Relaxed structures from a DFT study of Ag on Hf's site in HfSiO4 (I41/amd)

They can include metastable forms and reference structures, such as a clean host or a free molecule. Learned potentials proposed many of the starting structures, and made any amorphous part.

A periodic cell (AgHf41O168Si42, charge -3), relaxed in r2SCAN with forces of up to 0.10 eV/Å left:
252
Lattice="-13.1625 0 5.9708 -6.5812 -13.1625 0 3.2906 3.2906 14.927" pbc="T T T"
O -4.319 -8.228 0.391
Si -3.287 -4.935 0.747
O -6.58 -10.488 1.102
O -6.578 -12.876 1.245
O -9.856 -12.743 1.818
O -3.265 -6.129 1.848
O -3.3 -3.711 1.822
Si -6.579 -11.595 2.241
Si -6.581 -4.859 2.242
Hf -3.289 -1.645 2.242
O -1.225 -1.698 2.67
O -5.352 -1.591 2.67
O -7.93 -8.227 2.914
O -5.219 -8.227 2.916
O -11.948 -11.536 3.315
O -7.792 -11.544 3.341
O -7.794 -4.907 3.341
O -5.368 -4.91 3.342
Hf -9.866 -11.506 3.73
Hf -9.869 -4.948 3.732
Hf -3.296 -4.948 3.737
Si -6.577 -1.625 3.734
Si -6.575 -8.227 3.752
O -9.87 -2.862 4.14
O -3.279 -0.428 4.15
O -9.937 -9.471 4.189
O -9.937 -6.983 4.19
O -3.211 -6.982 4.192
O -3.296 -2.864 4.151
O -13.1 -9.45 4.792
O -13.1 -7 4.793
O -6.577 -2.845 4.811
O -6.582 -0.419 4.827
O -0.002 -0.445 4.812
O -6.574 -9.451 4.863
O -6.577 -7.003 4.863
Hf -13.157 -11.506 5.223
Hf -6.58 -11.505 5.22
Si -9.873 -8.228 5.223
Hf -13.159 -4.945 5.22
Hf -6.581 -4.948 5.223
Si -9.87 -1.65 5.223
Si -3.289 -1.646 5.225
O -17.644 -11.539 5.616
O -15.221 -11.51 5.647
O -11.09 -11.541 5.646
O -8.652 -11.518 5.648
O -11.091 -4.911 5.648
O -8.656 -4.93 5.648
O -4.507 -4.932 5.65
O -2.067 -4.913 5.655
O -15.094 -8.227 6.217
O -11.069 -8.229 6.335
O -8.654 -8.229 6.305
O -4.49 -8.227 6.309
O -11.081 -1.667 6.306
O -8.653 -1.648 6.301
O -4.505 -1.641 6.306
O -2.073 -1.649 6.307
Si -16.449 -11.519 6.717
Si -9.871 -11.52 6.717
Hf -13.135 -8.23 6.722
Hf -6.575 -8.226 6.701
Si -9.873 -4.933 6.721
Si -3.29 -4.932 6.725
Hf -13.164 -1.669 6.707
Hf -6.581 -1.645 6.712
O -13.141 -10.309 7.133
O -6.58 -10.304 7.148
O -13.145 -6.16 7.135
O -6.588 -6.151 7.146
O -13.165 -3.736 7.127
O -6.589 -3.714 7.129
O -6.582 0.422 7.139
O 0.003 0.424 7.131
O -16.428 -10.326 7.819
O -9.871 -10.306 7.801
O -9.875 -6.15 7.8
O -3.29 -6.151 7.799
O -9.866 -3.72 7.806
O -3.296 -3.714 7.801
O -9.876 0.416 7.787
O -3.288 0.426 7.795
Si -13.159 -11.522 8.212
Hf -16.507 -8.226 8.187
Hf -9.867 -8.227 8.204
Hf -3.289 -8.226 8.209
Si -13.161 -4.945 8.21
Si -6.588 -4.929 8.209
Hf -9.877 -1.646 8.21
Hf -3.291 -1.646 8.217
Si 0.002 1.639 8.213
O -14.373 -8.233 8.606
O -11.934 -8.232 8.648
O -7.799 -8.227 8.618
O -5.364 -8.233 8.62
O -11.934 -1.698 8.644
O -7.801 -1.649 8.618
O -5.368 -1.641 8.62
O -1.214 -1.64 8.62
O -18.527 -11.547 9.31
O -14.371 -11.526 9.294
O -11.941 -11.517 9.291
O -14.371 -4.928 9.296
O -11.944 -4.94 9.288
O -7.802 -4.929 9.292
O -5.368 -4.927 9.275
O -1.216 1.632 9.289
O 1.22 1.641 9.29
Hf -16.455 -11.503 9.703
Si -13.177 -8.232 9.698
Si -6.583 -8.232 9.695
Hf -9.87 -4.937 9.706
Hf -3.294 -4.937 9.72
Si -13.163 -1.664 9.705
Si -6.586 -1.643 9.697
Si 0.004 -1.641 9.698
Hf -3.287 1.642 9.703
O -9.861 -9.447 10.117
O -9.866 -7.011 10.116
O -3.291 -7.023 10.11
O -9.864 -2.863 10.124
O -3.29 -2.846 10.112
O -9.864 -0.43 10.111
O -3.292 -0.422 10.093
O -16.375 -9.472 10.164
O -6.604 -9.454 10.766
O -13.17 -9.447 10.783
O -13.171 -7.015 10.781
O -6.584 -7.013 10.768
O -13.159 -2.872 10.795
O -6.587 -2.858 10.772
O -6.6 -0.422 10.769
O 0.023 -0.42 10.77
Si -16.433 -8.226 11.197
Si -9.868 -8.229 11.193
Si -3.289 -8.243 11.192
Hf -13.171 -4.941 11.195
Hf -6.569 -4.936 11.195
Si -9.867 -1.64 11.195
Si -3.29 -1.628 11.196
Hf -6.582 1.642 11.196
Hf 0.003 1.645 11.197
O -17.666 -11.527 11.616
O -15.228 -11.541 11.618
O -11.1 -4.938 11.593
O -8.672 -4.936 11.608
O -4.514 -4.934 11.557
O -2.069 -4.935 11.555
O -4.506 1.64 11.608
O -2.076 1.636 11.606
O 2.08 1.657 11.607
O -4.534 -8.302 12.225
O -4.534 -1.57 12.229
O -2.046 -1.568 12.229
O -15.227 -8.227 12.299
O -11.092 -8.233 12.261
O -8.655 -8.223 12.274
O -11.089 -1.633 12.267
O -8.655 -1.639 12.278
Hf -13.164 -8.228 12.687
Hf -6.567 -8.223 12.68
Si -9.893 -4.935 12.685
Si -3.29 -4.935 12.668
Hf -0.011 -1.65 12.688
Hf -13.161 -1.645 12.684
Hf -6.567 -1.649 12.686
Si -9.868 1.638 12.688
Si -3.29 1.633 12.693
O -13.161 -10.3 13.101
O -6.594 -10.305 13.094
O -13.159 -6.153 13.098
O -6.607 -6.149 13.074
O -13.154 -3.718 13.103
O -6.607 -3.721 13.075
O -6.59 0.434 13.097
O 0.015 0.433 13.094
O -3.291 -6.291 13.504
O -3.29 -3.578 13.504
O -9.873 -10.289 13.747
O -9.928 -6.161 13.746
O -9.928 -3.706 13.745
O -16.448 -10.306 13.762
O -9.873 0.425 13.772
O -3.29 0.434 13.782
Hf -9.869 -8.217 14.175
Hf -3.288 -8.168 14.201
Si -13.168 -4.936 14.178
Si -6.658 -4.936 14.173
Hf -9.871 -1.651 14.18
Hf -3.288 -1.702 14.204
Si -6.582 1.646 14.18
Si 0.001 1.646 14.178
O -14.373 -8.231 14.596
O -11.946 -8.228 14.583
O -7.807 -8.219 14.6
O -5.387 -8.249 14.568
O -11.946 -1.64 14.585
O -7.809 -1.65 14.602
O -5.387 -1.623 14.571
O -1.191 -1.621 14.573
O -14.39 -4.935 15.239
O -7.94 -4.933 15.164
O -11.963 -4.936 15.267
O -5.549 -4.936 15.311
O -7.8 1.645 15.256
O 1.215 1.63 15.257
O -5.368 1.659 15.257
O -1.214 1.662 15.256
Si -13.156 -8.229 15.672
Si -6.58 -8.228 15.671
Hf -9.893 -4.932 15.684
Ag -3.288 -4.936 15.673
Si -6.581 -1.642 15.672
Hf -9.869 1.651 15.674
Hf -3.288 1.668 15.665
O -3.29 -2.676 16.03
O -16.45 -9.449 16.061
O -9.877 -9.426 16.077
O -9.888 -7.007 16.087
O -9.889 -2.849 16.083
O -9.876 -0.421 16.089
O -3.289 -0.287 16.172
O -13.14 -9.448 16.744
O -13.155 -7.011 16.742
O -13.16 -2.858 16.741
O -6.573 -0.414 16.742
O -6.601 -7.032 16.77
O -6.601 -2.837 16.772
Hf -6.516 -4.936 17.139
Si -9.875 -8.22 17.167
Hf -13.175 -4.936 17.172
Si -9.875 -1.637 17.167
Hf -6.573 1.649 17.169
O -8.643 -4.932 17.547
O -11.079 -4.931 17.594
O -8.652 1.653 17.578
O -4.512 1.696 17.596
O -15.209 -8.3 18.199
O -11.088 -8.224 18.249
O -11.09 -1.645 18.246
O -8.656 -1.625 18.241
Si -9.834 -4.933 18.648
Hf -13.174 -8.222 18.657
Si -9.868 1.661 18.664
O -13.137 -6.15 19.051
O -13.14 -3.721 19.051
O -6.575 2.859 19.075
O -9.871 0.422 19.722
O -9.868 2.859 19.754
Si -13.084 -4.936 20.148
O -11.933 -1.653 20.573

A periodic cell (AgHf41O168Si42, charge -1, atomic moments summing to 1.9 μB), relaxed in r2SCAN:
252
Lattice="-13.1625 0 5.9708 -6.5812 -13.1625 0 3.2906 3.2906 14.927" pbc="T T T"
O -4.429 -8.227 0.396
Si -3.291 -4.936 0.743
O -6.58 -10.359 1.121
O -6.58 -12.76 1.189
O -9.864 -12.736 1.824
O -3.273 -6.142 1.835
O -3.297 -3.718 1.825
Si -6.581 -11.528 2.245
Si -6.581 -4.924 2.245
Hf -3.29 -1.646 2.237
O -1.219 -1.654 2.654
O -5.36 -1.635 2.656
O -7.856 -8.227 2.808
O -5.306 -8.227 2.808
O -11.949 -11.523 3.316
O -7.794 -11.51 3.332
O -7.794 -4.942 3.333
O -5.367 -4.943 3.333
Hf -9.872 -11.515 3.729
Hf -9.873 -4.937 3.73
Hf -3.291 -4.938 3.732
Si -6.58 -1.64 3.728
Si -6.58 -8.227 3.813
O -9.87 -2.865 4.145
O -3.291 -2.862 4.145
O -3.287 -0.427 4.145
O -9.889 -9.447 4.151
O -9.889 -7.005 4.151
O -3.269 -7.006 4.152
O -13.15 -9.442 4.803
O -13.149 -7.007 4.803
O -6.58 -2.856 4.81
O -6.581 -0.426 4.812
O -0.001 -0.434 4.81
O -6.58 -9.451 4.866
O -6.58 -7.003 4.865
Hf -13.164 -11.514 5.22
Hf -6.581 -11.527 5.235
Si -9.87 -8.226 5.223
Hf -13.165 -4.931 5.221
Hf -6.581 -4.925 5.236
Si -9.869 -1.646 5.222
Si -3.289 -1.645 5.223
O -17.658 -11.528 5.624
O -15.229 -11.515 5.641
O -11.089 -11.517 5.636
O -8.655 -11.516 5.641
O -11.089 -4.933 5.638
O -8.655 -4.934 5.643
O -4.507 -4.934 5.643
O -2.074 -4.934 5.638
O -15.197 -8.226 6.277
O -11.081 -8.225 6.309
O -8.653 -8.226 6.305
O -4.504 -8.228 6.305
O -11.083 -1.65 6.304
O -8.653 -1.645 6.301
O -4.507 -1.643 6.3
O -2.072 -1.645 6.301
Si -16.453 -11.518 6.713
Si -9.873 -11.515 6.715
Hf -13.151 -8.223 6.71
Si -9.874 -4.935 6.718
Si -3.29 -4.935 6.721
Hf -13.162 -1.635 6.708
Hf -6.58 -1.64 6.715
Hf -6.578 -8.225 6.752
O -13.155 -10.298 7.128
O -6.582 -10.306 7.149
O -13.156 -6.152 7.13
O -6.586 -6.147 7.146
O -13.162 -3.717 7.127
O -6.586 -3.714 7.129
O -6.58 0.432 7.129
O 0.002 0.424 7.131
O -16.437 -10.312 7.805
O -9.871 -10.299 7.795
O -9.873 -6.152 7.797
O -3.292 -6.155 7.795
O -9.873 -3.72 7.798
O -3.291 -3.716 7.794
O -9.876 0.427 7.794
O -3.293 0.43 7.79
Si -13.16 -11.513 8.208
Hf -16.427 -8.226 8.184
Hf -9.87 -8.226 8.21
Hf -3.286 -8.226 8.211
Si -13.161 -4.933 8.206
Si -6.586 -4.926 8.215
Hf -9.874 -1.645 8.208
Hf -3.291 -1.647 8.209
Si 0.001 1.636 8.217
O -14.366 -8.228 8.611
O -11.937 -8.226 8.626
O -7.797 -8.225 8.628
O -5.367 -8.229 8.628
O -11.943 -1.654 8.626
O -7.8 -1.644 8.618
O -5.369 -1.641 8.618
O -1.213 -1.645 8.617
O -18.529 -11.511 9.303
O -14.376 -11.516 9.287
O -11.944 -11.513 9.286
O -14.375 -4.932 9.289
O -11.944 -4.935 9.286
O -7.802 -4.926 9.292
O -5.367 -4.926 9.283
O -1.218 1.634 9.291
O 1.218 1.637 9.292
Hf -16.452 -11.514 9.7
Si -13.157 -8.228 9.699
Si -6.582 -8.228 9.71
Hf -9.869 -4.935 9.705
Hf -3.294 -4.935 9.715
Si -13.163 -1.65 9.699
Si -6.585 -1.642 9.699
Si 0.002 -1.646 9.7
Hf -3.289 1.643 9.701
O -16.434 -9.447 10.122
O -9.868 -9.442 10.114
O -9.869 -7.01 10.116
O -3.291 -7.024 10.108
O -9.871 -2.86 10.115
O -3.291 -2.848 10.107
O -9.87 -0.428 10.114
O -3.292 -0.423 10.094
O -6.595 -9.451 10.778
O -13.163 -9.444 10.778
O -13.163 -7.011 10.776
O -6.585 -7.01 10.782
O -13.161 -2.865 10.78
O -6.586 -2.857 10.778
O -6.594 -0.422 10.772
O 0.014 -0.427 10.774
Si -16.447 -8.227 11.195
Si -9.868 -8.228 11.195
Si -3.29 -8.242 11.189
Hf -13.164 -4.937 11.19
Hf -6.565 -4.933 11.198
Si -9.87 -1.644 11.194
Si -3.291 -1.631 11.189
Hf -6.58 1.643 11.193
Hf 0.001 1.642 11.199
O -17.67 -11.522 11.611
O -15.236 -11.52 11.606
O -11.092 -4.937 11.602
O -8.659 -4.936 11.608
O -4.509 -4.935 11.57
O -2.077 -4.936 11.568
O -4.507 1.642 11.606
O -2.077 1.64 11.606
O 2.078 1.652 11.607
O -4.523 -8.281 12.243
O -4.524 -1.591 12.243
O -2.059 -1.592 12.243
O -15.233 -8.228 12.277
O -11.089 -8.229 12.268
O -8.654 -8.227 12.276
O -11.089 -1.643 12.269
O -8.655 -1.645 12.274
Hf -13.161 -8.227 12.685
Hf -6.571 -8.225 12.69
Si -9.876 -4.938 12.684
Si -3.292 -4.936 12.684
Hf -13.162 -1.651 12.686
Hf -6.572 -1.647 12.685
Hf -0.01 -1.649 12.686
Si -9.87 1.643 12.687
Si -3.291 1.633 12.691
O -13.162 -10.3 13.099
O -6.59 -10.303 13.099
O -13.161 -6.154 13.093
O -6.582 -6.149 13.096
O -13.16 -3.722 13.095
O -6.581 -3.721 13.094
O -6.59 0.432 13.094
O 0.01 0.43 13.097
O -3.291 -6.249 13.591
O -3.291 -3.623 13.591
O -16.452 -10.302 13.761
O -9.873 -10.301 13.76
O -9.889 -6.156 13.76
O -9.889 -3.718 13.76
O -9.87 0.426 13.766
O -3.291 0.427 13.776
Hf -9.87 -8.23 14.178
Hf -3.289 -8.17 14.164
Si -13.167 -4.939 14.174
Si -6.586 -4.935 14.184
Hf -3.29 -1.701 14.164
Hf -9.87 -1.648 14.178
Si -6.582 1.645 14.178
Si 0 1.644 14.179
O -14.374 -8.23 14.59
O -11.945 -8.227 14.586
O -7.803 -8.226 14.597
O -5.374 -8.236 14.581
O -11.946 -1.648 14.587
O -7.803 -1.647 14.596
O -5.375 -1.634 14.58
O -1.206 -1.636 14.581
O -14.385 -4.937 15.244
O -7.84 -4.935 15.234
O -11.954 -4.938 15.255
O -5.444 -4.935 15.323
O -7.799 1.643 15.257
O -5.367 1.645 15.257
O -1.214 1.648 15.26
O 1.215 1.641 15.26
Si -13.158 -8.228 15.67
Si -6.58 -8.227 15.67
Hf -9.89 -4.938 15.669
Si -6.58 -1.644 15.669
Hf -9.871 1.645 15.673
Hf -3.29 1.635 15.664
Ag -3.292 -4.935 15.952
O -3.291 -2.803 16.048
O -16.451 -9.449 16.065
O -9.874 -9.445 16.082
O -9.879 -7.012 16.085
O -9.879 -2.861 16.085
O -9.874 -0.43 16.085
O -3.289 -0.403 16.116
O -13.149 -9.448 16.744
O -13.16 -7.012 16.747
O -13.161 -2.862 16.747
O -6.598 -7.02 16.762
O -6.598 -2.85 16.761
O -6.576 -0.426 16.75
Hf -6.609 -4.935 17.139
Si -9.875 -8.23 17.163
Hf -13.186 -4.937 17.164
Si -9.876 -1.645 17.165
Hf -6.578 1.646 17.165
O -11.097 -4.935 17.579
O -8.666 -4.935 17.566
O -8.653 1.648 17.578
O -4.507 1.652 17.58
O -15.221 -8.28 18.215
O -11.09 -8.227 18.245
O -11.091 -1.646 18.246
O -8.658 -1.64 18.244
Hf -13.172 -8.225 18.657
Si -9.877 -4.934 18.652
Si -9.869 1.658 18.662
O -13.166 -6.151 19.065
O -13.167 -3.722 19.065
O -6.572 2.858 19.068
O -9.87 0.43 19.732
O -9.87 2.864 19.748
Si -13.162 -4.936 20.154
O -11.94 -1.647 20.568

A periodic cell (AgHf41O168Si42, charge -2, atomic moments summing to 1 μB), relaxed in r2SCAN with forces of up to 0.11 eV/Å left:
252
Lattice="-13.1625 0 5.9708 -6.5812 -13.1625 0 3.2906 3.2906 14.927" pbc="T T T"
O -4.428 -8.227 0.406
Si -3.291 -4.936 0.747
O -6.58 -10.382 1.086
O -6.58 -12.782 1.2
O -9.864 -12.739 1.821
O -3.275 -6.137 1.844
O -3.297 -3.714 1.823
Si -6.581 -11.52 2.228
Si -6.582 -4.933 2.229
Hf -3.29 -1.645 2.24
O -1.22 -1.66 2.657
O -5.359 -1.628 2.658
O -7.912 -8.228 2.888
O -5.251 -8.227 2.889
O -11.951 -11.532 3.32
O -7.795 -11.505 3.324
O -7.796 -4.947 3.324
O -5.368 -4.948 3.325
Hf -9.872 -11.508 3.729
Hf -9.873 -4.947 3.732
Hf -3.293 -4.944 3.731
Si -6.579 -1.642 3.73
Si -6.582 -8.227 3.769
O -9.87 -2.865 4.143
O -3.292 -2.863 4.147
O -3.285 -0.428 4.146
O -9.939 -9.463 4.183
O -9.938 -6.991 4.183
O -3.225 -6.99 4.185
O -13.145 -9.446 4.808
O -13.145 -7.006 4.809
O -6.579 -2.859 4.807
O -6.583 -0.429 4.816
O -0.001 -0.43 4.809
O -6.581 -9.446 4.874
O -6.581 -7.008 4.873
Hf -13.163 -11.513 5.223
Hf -6.582 -11.503 5.223
Si -9.891 -8.227 5.232
Hf -13.163 -4.936 5.224
Hf -6.584 -4.949 5.222
Si -9.87 -1.649 5.223
Si -3.289 -1.645 5.223
O -17.654 -11.533 5.621
O -15.229 -11.514 5.643
O -11.094 -11.533 5.644
O -8.656 -11.517 5.64
O -11.094 -4.919 5.648
O -8.659 -4.932 5.642
O -4.506 -4.932 5.641
O -2.066 -4.919 5.648
O -15.191 -8.226 6.265
O -11.094 -8.227 6.332
O -8.669 -8.227 6.311
O -4.494 -8.227 6.312
O -11.084 -1.654 6.305
O -8.654 -1.648 6.303
O -4.506 -1.644 6.303
O -2.073 -1.646 6.304
Si -16.453 -11.516 6.717
Si -9.874 -11.518 6.715
Hf -13.172 -8.225 6.725
Hf -6.584 -8.227 6.719
Si -9.875 -4.932 6.72
Si -3.289 -4.932 6.718
Hf -13.163 -1.639 6.71
Hf -6.582 -1.646 6.71
O -13.158 -10.304 7.132
O -13.158 -6.15 7.134
O -6.59 -6.149 7.145
O -13.164 -3.718 7.13
O -6.589 -3.715 7.127
O -6.584 0.425 7.134
O 0.002 0.425 7.133
O -6.583 -10.305 7.15
O -16.438 -10.317 7.814
O -9.873 -10.304 7.799
O -3.29 -6.152 7.794
O -9.874 -6.147 7.802
O -9.868 -3.718 7.803
O -3.293 -3.714 7.794
O -9.875 0.422 7.791
O -3.289 0.428 7.793
Si -13.163 -11.52 8.21
Hf -16.497 -8.226 8.217
Hf -9.879 -8.226 8.206
Hf -3.289 -8.229 8.209
Si -13.162 -4.932 8.21
Si -6.588 -4.928 8.21
Hf -9.875 -1.642 8.21
Hf -3.29 -1.644 8.213
Si 0 1.637 8.216
O -14.378 -8.228 8.616
O -11.944 -8.227 8.64
O -7.805 -8.224 8.624
O -5.367 -8.229 8.625
O -11.941 -1.66 8.63
O -7.8 -1.648 8.619
O -5.368 -1.644 8.619
O -1.212 -1.644 8.618
O -18.53 -11.507 9.295
O -14.375 -11.524 9.293
O -11.945 -11.516 9.288
O -14.373 -4.926 9.295
O -11.944 -4.934 9.289
O -7.802 -4.927 9.293
O -5.367 -4.927 9.275
O -1.218 1.634 9.292
O 1.218 1.639 9.293
Hf -16.455 -11.507 9.701
Si -13.174 -8.228 9.703
Si -6.586 -8.229 9.701
Hf -9.87 -4.934 9.708
Hf -3.288 -4.936 9.7
Si -13.162 -1.647 9.701
Si -6.584 -1.643 9.699
Si 0.004 -1.644 9.7
Hf -3.291 1.646 9.701
O -9.869 -9.443 10.116
O -9.87 -7.009 10.118
O -3.291 -7.024 10.107
O -9.868 -2.861 10.119
O -3.289 -2.847 10.107
O -9.868 -0.428 10.113
O -3.292 -0.421 10.093
O -16.388 -9.463 10.155
O -6.598 -9.451 10.772
O -13.168 -9.444 10.786
O -13.169 -7.011 10.785
O -6.584 -7.011 10.777
O -13.159 -2.86 10.785
O -6.585 -2.858 10.778
O -6.593 -0.424 10.772
O 0.016 -0.424 10.772
Si -16.437 -8.227 11.203
Si -9.869 -8.227 11.195
Si -3.289 -8.244 11.187
Hf -13.162 -4.935 11.192
Hf -6.567 -4.934 11.198
Si -9.867 -1.641 11.195
Si -3.29 -1.628 11.189
Hf -6.584 1.642 11.195
Hf 0.001 1.642 11.2
O -4.508 -4.936 11.546
O -2.07 -4.936 11.544
O -17.669 -11.525 11.611
O -15.232 -11.534 11.615
O -11.088 -4.936 11.604
O -8.658 -4.936 11.612
O -4.508 1.643 11.606
O -2.077 1.641 11.606
O 2.078 1.652 11.606
O -4.526 -8.293 12.235
O -4.526 -1.58 12.237
O -2.054 -1.578 12.237
O -15.228 -8.226 12.298
O -11.088 -8.229 12.27
O -8.654 -8.225 12.275
O -11.086 -1.64 12.271
O -8.654 -1.644 12.277
Si -3.288 -4.936 12.65
Hf -13.159 -8.227 12.691
Hf -6.571 -8.225 12.688
Si -9.875 -4.937 12.69
Hf -13.159 -1.642 12.683
Hf -6.57 -1.647 12.688
Hf -0.008 -1.649 12.689
Si -9.871 1.637 12.687
Si -3.292 1.637 12.69
O -13.16 -10.301 13.102
O -6.591 -10.304 13.097
O -13.152 -6.151 13.095
O -6.569 -6.149 13.095
O -13.149 -3.717 13.096
O -6.569 -3.722 13.095
O -6.589 0.432 13.097
O 0.011 0.432 13.097
O -3.289 -6.267 13.53
O -3.289 -3.605 13.53
O -16.452 -10.308 13.763
O -9.873 -10.297 13.758
O -9.89 -6.158 13.761
O -9.889 -3.715 13.761
O -9.874 0.424 13.77
O -3.291 0.432 13.776
Hf -9.868 -8.227 14.18
Hf -3.289 -8.183 14.172
Si -13.152 -4.934 14.175
Si -6.586 -4.936 14.191
Hf -9.868 -1.651 14.182
Hf -3.289 -1.689 14.173
Si -6.582 1.644 14.18
Si 0 1.645 14.18
O -14.373 -8.229 14.597
O -11.944 -8.226 14.589
O -7.803 -8.223 14.598
O -5.379 -8.241 14.576
O -11.944 -1.645 14.588
O -7.803 -1.65 14.599
O -5.379 -1.631 14.577
O -1.201 -1.63 14.578
O -14.376 -4.934 15.237
O -7.849 -4.935 15.217
O -11.944 -4.936 15.261
O -5.447 -4.936 15.333
O -7.799 1.643 15.258
O -5.367 1.647 15.258
O 1.215 1.64 15.26
O -1.215 1.65 15.259
Si -13.156 -8.229 15.674
Si -6.579 -8.226 15.673
Hf -9.868 -4.937 15.685
Ag -3.292 -4.935 15.673
Si -6.58 -1.646 15.674
Hf -9.87 1.642 15.672
Hf -3.29 1.639 15.667
O -3.29 -2.781 16.014
O -16.451 -9.452 16.064
O -9.875 -9.443 16.082
O -9.879 -7.014 16.087
O -9.879 -2.857 16.086
O -9.875 -0.428 16.088
O -3.289 -0.38 16.127
O -13.146 -9.45 16.745
O -13.156 -7.012 16.75
O -13.16 -2.86 16.747
O -6.577 -0.422 16.747
O -6.597 -7.025 16.768
O -6.597 -2.847 16.769
Si -9.875 -8.231 17.166
Hf -13.17 -4.936 17.165
Hf -6.54 -4.936 17.174
Si -9.875 -1.644 17.169
Hf -6.576 1.644 17.168
O -11.089 -4.935 17.59
O -8.658 -4.936 17.567
O -8.654 1.647 17.578
O -4.508 1.658 17.583
O -15.217 -8.293 18.207
O -11.09 -8.228 18.247
O -11.092 -1.647 18.247
O -8.66 -1.634 18.247
Hf -13.171 -8.226 18.66
Si -9.861 -4.935 18.658
Si -9.87 1.653 18.661
O -13.176 -6.151 19.067
O -13.177 -3.723 19.066
O -6.574 2.856 19.07
O -9.874 0.427 19.731
O -9.87 2.859 19.747
Si -13.161 -4.936 20.162
O -11.94 -1.649 20.57
